First-principles data

PBEsol+D3(BJ) predicts that sodium tetraiodoaluminate (#82) (remark: doubtful: it includes the strain energy of another functional's geometry) has an enthalpy of formation of -1.1 eV atom⁻¹.
LAK predicts that GaAlTe3 (#9) (remark: doubtful: it includes the strain energy of another functional's geometry) has an enthalpy of formation of -0.4 eV atom⁻¹.
SCAN gives LuInI6 (#5) (remark: doubtful: it includes the strain energy of another functional's geometry) an enthalpy of formation of -1.2 eV atom⁻¹.
DFT (PBEsol) gives Sn6Se5 (#12) an enthalpy of formation of -0.3 eV atom⁻¹.
optPBE-vdW gives Hf4SnGe (#124) (remark: doubtful: it includes the strain energy of another functional's geometry) an enthalpy of formation of -0.4 eV atom⁻¹.
r2SCAN+D4 gives Ag3PSe4 (#121) an enthalpy of formation of -0.1 eV atom⁻¹.
BEEF-vdW gives SrIn8 (#139) (remark: doubtful: it includes the strain energy of another functional's geometry) an enthalpy of formation of -0.1 eV atom⁻¹.
HSE06 hybrid DFT predicts that TiNbWAl (#99) (remark: doubtful: it includes the strain energy of another functional's geometry) has an enthalpy of formation of -0.3 eV atom⁻¹.
PET-OMat-S (machine-learned potential) gives Nb2CuC (#194) an enthalpy of formation of -0.2 eV atom⁻¹.
DFT (PBEsol) predicts that Pt2Al (Pnma) has an enthalpy of formation of -0.9 eV atom⁻¹. Experiment gives Pt2Al (Pmma) a formation enthalpy of -264 kJ/mol (quoted from the de Boer 1988 and Pretorius 1991 compilations).
HSE06 hybrid DFT gives CoCu3 (#187) (remark: doubtful: it includes the strain energy of another functional's geometry) an enthalpy of formation of 0.1 eV atom⁻¹.
PET-OMAD-S (machine-learned potential) gives Ti7C3N4 (R-3m) an enthalpy of formation of -1.6 eV atom⁻¹.
SevenNet-0 (machine-learned potential) predicts that Li4SnSiS6 (#1) has an enthalpy of formation of -1.0 eV atom⁻¹.
DFT-LDA gives Ca2AsH (#129) (remark: doubtful: it includes the strain energy of another functional's geometry) an enthalpy of formation of -1.1 eV atom⁻¹.
r2SCAN meta-GGA gives CoAg2Ni6Cu6 (#42) an enthalpy of formation of 0.1 eV atom⁻¹.
r2SCAN meta-GGA predicts that Cu2PSe4 (#121) has an enthalpy of formation of -0.2 eV atom⁻¹.
HSE06 hybrid DFT predicts that AgHg2GaSe2S2 (#42) has an enthalpy of formation of -0.4 eV atom⁻¹.
MACE-MPA-0 (machine-learned potential) gives Cs2Ga2As2O (#12) an enthalpy of formation of -0.9 eV atom⁻¹.
PET-OMat-S (machine-learned potential) gives a nanosheet of Hf2Zr2TiSe10 (#8) (1 layer) (remark: doubtful: it includes the strain energy of another functional's geometry) an enthalpy of formation of -1.3 eV atom⁻¹.
r2SCAN meta-GGA gives AgNi3In (C2/m) (remark: doubtful: it includes the strain energy of another functional's geometry) an enthalpy of formation of 0.1 eV atom⁻¹.
optB86b-vdW predicts that IrNiGe2 (#26) (remark: doubtful: it includes the strain energy of another functional's geometry) has an enthalpy of formation of -0.3 eV atom⁻¹.
DFT (PBEsol) predicts that Ba2LaAcO4I2 (Amm2) has an enthalpy of formation of -2.9 eV atom⁻¹.
r2SCAN meta-GGA predicts that CoNi2Al4 (#12) has an enthalpy of formation of -0.5 eV atom⁻¹.
SevenNet-l3i5 (machine-learned potential) predicts that Heusler TaCo2Al has an enthalpy of formation of -0.5 eV atom⁻¹.
DFT (PBEsol) gives Ca2AuN (#63) an enthalpy of formation of -0.8 eV atom⁻¹.
DFT (PBEsol) predicts that Zn2Hg3SeTe4 (#5) has an enthalpy of formation of -0.3 eV atom⁻¹.
r2SCAN meta-GGA gives Ni6Fe4CoPt (P1) an enthalpy of formation of -0.1 eV atom⁻¹.
SevenNet-0 (machine-learned potential) predicts that Cs2AgPbBr5Cl (#107) has an enthalpy of formation of -1.3 eV atom⁻¹.
SevenNet-0 (machine-learned potential) predicts that MoRuIr6Co4 (#2) has an enthalpy of formation of 0.0 eV atom⁻¹.
r2SCAN meta-GGA predicts that La4SSe5 (Immm) has an enthalpy of formation of -2.3 eV atom⁻¹.
r2SCAN meta-GGA predicts that Cr2Rh2C (#166) has an enthalpy of formation of 0.0 eV atom⁻¹.
DFT (PBEsol) predicts that Al2S2Se (#109) has an enthalpy of formation of -1.0 eV atom⁻¹.